Simulation summary

KLaZr2O6 (Fm-3m)
functional: DFT (PBE)
VRH Poisson's ratio: 0.271
longitudinal wave speed cL in a polycrystal: 7.198 km s⁻¹
polycrystalline transverse sound velocity: 4.036 km s⁻¹
ΘD (elastic): 549.2 K

InAlO3 (Pm-3m)
functional: r2SCAN meta-GGA
VRH Poisson's ratio: 0.287
longitudinal wave speed cL in a polycrystal: 7.315 km s⁻¹
polycrystalline transverse sound velocity: 4.000 km s⁻¹
ΘD (elastic): 619.5 K

rock-salt CdS (Fm-3m)
functional: PBE+D3
VRH Poisson's ratio: 0.291
longitudinal wave speed cL in a polycrystal: 4.755 km s⁻¹
polycrystalline transverse sound velocity: 2.581 km s⁻¹
ΘD (elastic): 314.0 K
expt.: CdS (P63mc): Poisson's ratio 0.38, longitudinal speed of sound 4.5 km/s (single crystal, 300 K, piezoelectrically active mode); CdS (hexagonal, point group 6mm, P63mc): transverse speed of sound 1800 m/s, or 1.8 km/s (single crystal, shear mode); CdS (wurtzite, P63mc): Debye temperature 215 K (calorimetric, low-temperature limit)

zinc-blende MgTe
functional: PBE+SOC
VRH Poisson's ratio: 0.333
longitudinal wave speed cL in a polycrystal: 3.821 km s⁻¹
polycrystalline transverse sound velocity: 1.914 km s⁻¹
ΘD (elastic): 195.3 K

CsI (Pm-3m), fixed TlI cell
functional: DFT (PBE)
VRH Poisson's ratio: 0.295
longitudinal wave speed cL in a polycrystal: 3.090 km s⁻¹
polycrystalline transverse sound velocity: 1.665 km s⁻¹
ΘD (elastic): 162.9 K
expt.: unstrained CsI (CsCl structure, Pm-3m): Debye temperature 128 K (0 K, calorimetric, low-temperature limit, low-temperature specific heat); unstrained CsI (CsCl type, Pm-3m): Poisson's ratio 0.255 (286 K, Hill average from single-crystal constants, ultrasonic pulse), longitudinal speed of sound 2.225 km/s (286 K, Hill average of single-crystal elastic constants, ultrasonic pulse), transverse speed of sound 1.276 km/s (286 K, Hill average of single-crystal elastic constants, ultrasonic pulse)

K2BiNbO6 (Fm-3m)
functional: DFT (PBE)
VRH Poisson's ratio: 0.154
longitudinal wave speed cL in a polycrystal: 6.200 km s⁻¹
polycrystalline transverse sound velocity: 3.963 km s⁻¹
ΘD (elastic): 533.2 K

rock-salt AgBr (Fm-3m), input structure in space group P21/m
functional: GFN1-xTB (tight binding)
VRH Poisson's ratio: 0.407
longitudinal wave speed cL in a polycrystal: 3.341 km s⁻¹
polycrystalline transverse sound velocity: 1.322 km s⁻¹
ΘD (elastic): 152.2 K
expt.: Poisson's ratio 0.397 (NaCl type, polycrystal, Voigt average from single-crystal elastic constants), longitudinal speed of sound 3.06 km/s (low temperature, LA phonon velocity near zone centre), Debye temperature 144 K (298 K, calorimetric, room temperature fit)

Nb4CN3 (Pm-3m), on the lattice of Hf4CN3
functional: DFT (PBE)
VRH Poisson's ratio: 0.267
longitudinal wave speed cL in a polycrystal: 6.960 km s⁻¹
polycrystalline transverse sound velocity: 3.927 km s⁻¹
ΘD (elastic): 570.1 K

rock-salt ScN (Fm-3m)
functional: AM05
VRH Poisson's ratio: 0.190
longitudinal wave speed cL in a polycrystal: 9.936 km s⁻¹
polycrystalline transverse sound velocity: 6.145 km s⁻¹
ΘD (elastic): 902.2 K
expt.: Debye temperature 721 K

zinc-blende GaAs
functional: DFT-LDA
VRH Poisson's ratio: 0.241
Vickers hardness HV from an empirical formula: 6.930 GPa
longitudinal wave speed cL in a polycrystal: 4.988 km s⁻¹
polycrystalline transverse sound velocity: 2.913 km s⁻¹
ΘD (elastic): 342.2 K
expt.: Poisson's ratio 0.24, Knoop hardness 750 kgf/mm², or 7.35 GPa (300 K), longitudinal speed of sound 5150 m/s, transverse speed of sound 3.35 km/s (single crystal, 300 K, piezoelectrically active shear mode), Debye temperature 360 K (300 K)

cubic perovskite CaTiO3
functional: r2SCAN meta-GGA
VRH Poisson's ratio: 0.251
longitudinal wave speed cL in a polycrystal: 9.413 km s⁻¹
polycrystalline transverse sound velocity: 5.430 km s⁻¹
ΘD (elastic): 796.8 K
expt.: CaTiO3 (Pnma): Debye temperature 750 K; CaTiO3 (perovskite, Pnma): Poisson's ratio 0.25, longitudinal speed of sound 8.84 km/s (isotropic aggregate), transverse speed of sound 5.07 km/s (isotropic aggregate)

zinc-blende GaP (F-43m)
functional: DFT (PBE)
VRH Poisson's ratio: 0.225
Vickers hardness HV from an empirical formula: 7.747 GPa
longitudinal wave speed cL in a polycrystal: 6.009 km s⁻¹
polycrystalline transverse sound velocity: 3.578 km s⁻¹
ΘD (elastic): 428.4 K
expt.: Poisson's ratio 0.307 (zincblende), Knoop hardness 945 kgf/mm² (sphalerite, 25 g load), longitudinal speed of sound 6.33 km/s, transverse speed of sound 3.75 km/s, Debye temperature 446 K (300 K)

spinel Sn3N4 (Fd-3m)
functional: DFT (PBE)
VRH Poisson's ratio: 0.254
Vickers hardness HV from an empirical formula: 14.14 GPa
longitudinal wave speed cL in a polycrystal: 6.295 km s⁻¹
polycrystalline transverse sound velocity: 3.615 km s⁻¹
ΘD (elastic): 500.2 K
expt.: Vickers hardness 11 GPa (load 1 N)

cubic Laves phase LaAl2 (Fd-3m)
functional: DFT-LDA
VRH Poisson's ratio: 0.223
longitudinal wave speed cL in a polycrystal: 5.268 km s⁻¹
polycrystalline transverse sound velocity: 3.144 km s⁻¹
ΘD (elastic): 373.1 K
expt.: Debye temperature 352 K (calorimetric, low-temperature heat capacity)

Cu2O (Pn-3m)
functional: DFT-LDA
VRH Poisson's ratio: 0.485
longitudinal wave speed cL in a polycrystal: 4.845 km s⁻¹
polycrystalline transverse sound velocity: 0.838 km s⁻¹
ΘD (elastic): 124.0 K
expt.: Poisson's ratio 0.455 (Cu2O type, Hill average from single-crystal elastic constants, ultrasonic pulse), longitudinal speed of sound 4.5 km/s (single crystal), Debye temperature 188 K (cuprite, 298 K)

In3BP4 (P-43m)
functional: DFT (PBE)
VRH Poisson's ratio: 0.274
Vickers hardness HV from an empirical formula: 5.972 GPa
longitudinal wave speed cL in a polycrystal: 5.297 km s⁻¹
polycrystalline transverse sound velocity: 2.958 km s⁻¹
ΘD (elastic): 349.9 K